{"formula": "β-Si3N4", "sg": "P63/m", "case": "+1.5% biaxial strain in the (0001) plane, other dimensions held", "xc": "HSE06@PBE", "computed E_gap [eV]": 5.8, "measured": "unstrained Si3N4 (cubic spinel, Fd-3m): band gap 4.8 eV (powder, soft X-ray absorption and emission spectroscopy)"}
{"formula": "Cd3 Pb1 S2 Se2", "sg": "Pm, No. 6", "xc": "PET-OMat-S (machine-learned potential)", "average volume per atom [Å^3/atom]": 30}
{"formula": "ordered PbS0.25Se0.25Te0.5", "sg": "C2/m, No. 12", "xc": "MACE-MPA-0 (machine-learned potential)", "ΔE_f [eV/atom]": -0.5}
{"formula": "InGaY2N4", "sg": "P-42m", "xc": "DFT-PBE", "remark": "without LO-TO splitting", "highest phonon wavenumber at q = 0 (without LO–TO splitting) [cm-1]": 587}
{"formula": "Cd1 Mg3 O6 Zn2", "sg": "P3m1, No. 156", "xc": "DFT-PBE", "softest optical mode frequency at q = 0 (negative if unstable) [cm-1]": 43.79}
{"formula": "ordered Ga0.5Al0.5As", "sg": "P3m1, No. 156", "case": "(0001) plane strained biaxially by -2.4%", "xc": "PBE+D3(BJ)", "average volume per atom [Å^3/atom]": 22}
{"formula": "Br3 Cu1 Na2", "sg": "P-3m1, No. 164", "xc": "PBE+D3(BJ)", "softest optical mode frequency at q = 0 (negative if unstable) [cm-1]": 54.14}
{"formula": "hexagonal tantalum disilicide", "xc": "DFT-PBEsol", "unit-cell edge length a [Å]": 4.765, "c-axis lattice parameter [Å]": 6.555, "volumetric mass density [g/cm³]": 9.166, "mean nearest-neighbor separation [Å]": 2.566, "minimum first-shell distance around Si [Å]": 2.550, "longest Si–X distance (X = first-shell neighbor) [Å]": 3.312, "measured": "a = 4.771, c = 6.551 Å (CrSi2 type), density 9140 kg/m³ (C40)"}
{"formula": "β′-AgZn", "xc": "DFT-PBEsol", "near-Fermi-level density of states (DOS, window half-width ≈ 0.2 eV) [states/eV per atom]": 0.240, "average electron speed at the Fermi level [10⁵ m/s]": 14.15, "G_Hill [GPa]": 32.52, "E_Hill [GPa]": 89.65}
{"formula": "HfSeS", "sg": "P3m1", "xc": "vdW-DF2", "average volume per atom [Å^3/atom]": 26}
{"formula": "Ge1 In2 S1 Te3", "case": "two-dimensional (2D) nanosheet, using the GeAs2STe3 cell parameters", "xc": "DFT-PBE", "near-Fermi-level density of states (DOS, window half-width ≈ 0.2 eV) [states/eV per atom]": 0.292}
{"formula": "ordered W0.5Mo0.5Te2", "case": "two-dimensional (2D) nanosheet", "xc": "PET-MAD-S 1.6 (machine-learned potential)", "ΔE_f [eV/atom]": -0.2}
{"formula": "O6 Pb2 Sn1 Ti1", "sg": "P4/mmm, No. 123", "case": "external pressure of 15 GPa", "xc": "DFT-PBE", "unit-cell edge length a [Å]": 3.952, "c-axis lattice parameter [Å]": 7.860, "volumetric mass density [g/cm³]": 9.156, "mean nearest-neighbor separation [Å]": 2.104}
{"formula": "Cd3 Hg3 S1 Se5", "sg": "P3m1, No. 156", "xc": "DFT-PBE", "volumetric mass density [g/cm³]": 6.386, "mean nearest-neighbor separation [Å]": 2.669, "unit-cell edge length a [Å]": 4.373, "c-axis lattice parameter [Å]": 21.45, "mean Hg-site bond distance (CN = 4) [Å]": 2.690}
{"formula": "ordered SnS0.5Se0.5", "case": "two-dimensional (2D) nanosheet", "xc": "hybrid DFT (HSE06)", "EA [eV]": 3.1}
{"formula": "Co1 Fe1 Ni2 Si8", "sg": "Cm, No. 8", "xc": "DFT-PBE", "volumetric mass density [g/cm³]": 4.854, "mean nearest-neighbor separation [Å]": 2.310, "unit-cell edge length a [Å]": 12.63, "lattice constant b [Å]": 3.812, "c-axis lattice parameter [Å]": 6.595, "cell angle beta (conventional cell) [°]": 100.1}
{"formula": "h-boron nitride", "case": "(0001) plane strained biaxially by -3%", "xc": "HSE06@PBE", "computed minimum direct band gap [eV]": 5.086, "measured": "BN (hexagonal (layered), P63/mmc): smallest direct gap 6.42 eV (film, 300 K, photocurrent excitation spectroscopy)"}
{"formula": "diplatinum silicide (Pt2Si)", "sg": "P63/mmc, No. 194", "case": "external pressure of 8 GPa", "xc": "DFT-PBE", "near-Fermi-level density of states (DOS, window half-width ≈ 0.2 eV) [states/eV per atom]": 0.446}
{"formula": "Fe1 Ru1 Se2 Te2", "sg": "P2/m, No. 10", "xc": "revPBE", "remark": "doubtful", "ΔE_f [eV/atom]": -0.2}
{"formula": "Al1 Ga5 P6", "sg": "C222, No. 21", "xc": "DFT-PBEsol", "average volume per atom [Å^3/atom]": 20}
{"formula": "ordered Cd0.5Zn0.5Se0.5Te0.5", "sg": "R3m, No. 160", "case": "under biaxial strain of +1.6% in the (0001) plane, other dimensions fixed", "xc": "DFT-PBE", "remark": "without LO-TO splitting", "highest phonon wavenumber at q = 0 (without LO–TO splitting) [cm-1]": 189}
{"formula": "rhombohedral perovskite potassium metaniobate", "case": "[11-20] axis strained uniaxially by -0.8%", "xc": "PET-OMAD-S (machine-learned potential)", "E_strained − E_unstrained [meV atom⁻¹]": 0.351, "uniaxial stress (tension positive) [GPa]": -1.080}
{"formula": "Al1 La1 O6 Sc2", "sg": "R3, No. 146", "xc": "SevenNet-0 (machine-learned potential)", "bulk modulus K [GPa]": 161}
{"formula": "rhombohedral dibismuth triselenide", "case": "(0001) plane strained biaxially by +2%", "xc": "PBE+D3(BJ)", "softest optical mode frequency at q = 0 (negative if unstable) [cm-1]": 42.69}
{"formula": "ordered Ga0.25In0.75N", "sg": "P-43m, No. 215", "xc": "PBEsol+D3(BJ)", "remark": "doubtful", "G_Hill [GPa]": 57.91, "E_Hill [GPa]": 154.3, "c11 [GPa]": 195.5, "c12 [GPa]": 132.8, "c44 [GPa]": 87.26, "ν (Hill average)": 0.333}
{"formula": "SrCr2Ge2O8", "sg": "P-3", "xc": "PBE+U", "magnetic moment [μ_B/atom]": 0.0}
{"formula": "Co1 Mn1 Ni1", "sg": "P3m1, No. 156", "xc": "PET-OMat-S (machine-learned potential)", "c44 [GPa]": 90.24, "ν (Hill average)": 0.114, "polycrystalline longitudinal elastic wave velocity v_l [km s⁻¹]": 5.160, "transverse elastic wave velocity in the polycrystal [km s⁻¹]": 3.407, "Θ_D (elastic) [K]": 504.7}
{"formula": "ScRuP", "sg": "P-62m", "case": "-2% biaxial strain in the (0001) plane", "xc": "DFT (LDA)", "near-Fermi-level density of states (DOS, window half-width ≈ 0.2 eV) [states/eV per atom]": 0.339}
{"formula": "Hf1 N3 Ta1 Ti1", "sg": "P-3m1, No. 164", "case": "P-3m1-type order, 33% pairs of dissimilar atoms", "xc": "MACE-MPA-0 (machine-learned potential)", "transverse elastic wave velocity in the polycrystal [km s⁻¹]": 3.056, "Θ_D (elastic) [K]": 463.1}
{"formula": "Ga5 In2 N7", "sg": "I-4m2, No. 119", "case": "(001) plane strained biaxially by +1.6%", "xc": "DFT-PBEsol", "average volume per atom [Å^3/atom]": 13}
{"formula": "carborundum (SiC)", "sg": "P63/mmc, No. 194", "xc": "vdW-DF-C09", "ΔE_f [eV/atom]": 0.5, "measured": "SiC (phase not stated): formation enthalpy -65.3 kJ/mol (298 K, marked uncertain)"}
{"formula": "ordered Hf0.25Zr0.75O2", "sg": "I-42m, No. 121", "case": "under biaxial strain of +1.6% in the (110) plane, other dimensions fixed", "xc": "DFT-PBE", "conduction-band effective mass [m_0]": 0.99}